First-principles data

formula	space group	system	theory	remark	result	measured
ScAlO3	R3c	-	DFT-r2SCAN	-	enthalpy of formation -3.54 eV atom⁻¹	-
tetragonal WVCN	I-4m2	-	DFT-PBEsol	-	net spin moment 0.04 μB per atom	-
10H-carborundum	P3m1	+2% [1-100] uniaxial strain	GFN1-xTB (tight binding)	-	electron effective mass m* 0.61 m₀	unstrained SiC (phase not stated): electron mass 0.6 m_e (mean value)
diamond cubic Si	Fd-3m	-	DFT-HSE06	-	computed minimum direct band gap 3.343 eV	smallest direct gap 3.4 eV (diamond, approximate)
trigonal GaBNP	P3m1	-	WC	-	atomic volume 11.9 Å3/atom	-
In3Na5O4	I4/mmm	-	PBE+D4	-	electronic density of states near the Fermi level (within about 0.4 eV) 0.356 states/eV per atom	-
monoclinic Sn2OH2	C2/m	(010) plane strained biaxially by +0.75%	DFT (LDA)	-	total energy per atom referenced to zero strain 0.427 meV atom⁻¹; direction-averaged in-plane stress σip (positive for tension) 0.589 GPa	-
cubic tungstia	-	+1.2% [111] uniaxial strain	DFT-PBE	-	total energy per atom referenced to zero strain 1.121 meV atom⁻¹; uniaxial stress (tension positive) 2.288 GPa	-
ZrPdSi2	P4/mmm	-	PET-OMat-S (machine-learned potential)	-	lowest Γ-point phonon frequency excluding acoustic modes (imaginary reported as negative) 20.05 cm^-1	-
B2 TiAu	-	-	DFT-PBEsol	-	electronic density of states near the Fermi level (within about 0.2 eV) 1.395 states/eV per atom; ⟨vF⟩ 2.713 10⁵ m/s; spin polarization ratio near the Fermi energy 24.54 %; largest atomic spin magnetic moment 0.519 Bohr magnetons	TiAu (orthorhombic Pmma): ordered moment 0.15 μB (for Ti, neutron diffraction)
tetragonal Pb2ZrHfO6	P4/mmm	-	DFT-PBEsol	doubtful	electron effective mass m* 0.27 m₀	-
moly disulfide	-	ultrathin sheet, uniaxial ε = -0.5% along the shortest lattice translation	non-SCC DFTB+LJ (tight binding)	without LO-TO splitting	ω_max(Γ) 728 cm^-1	-
monoclinic YGaAl4N6	Cm	(100) in-plane biaxial strain of +4.5%, no out-of-plane cell relaxation	DFT-PBE	-	hole conductivity effective mass (directional harmonic mean) 1.589 m₀	-
WTiO4	Cmmm	-	PET-OMAD-S (machine-learned potential)	-	incompressibility 243 GPa	-
hexagonal platinum disulphide	P6_3/mmc	-	DFT (LDA)	-	computed band-gap energy 0.00 eV	PtS2 (P-3m1): band gap 0.95 eV
orthorhombic ordered HgTe0.5S0.5	Fmmm	under 4 GPa	DFT-PBEsol	-	atomic volume 23.0 Å3/atom	-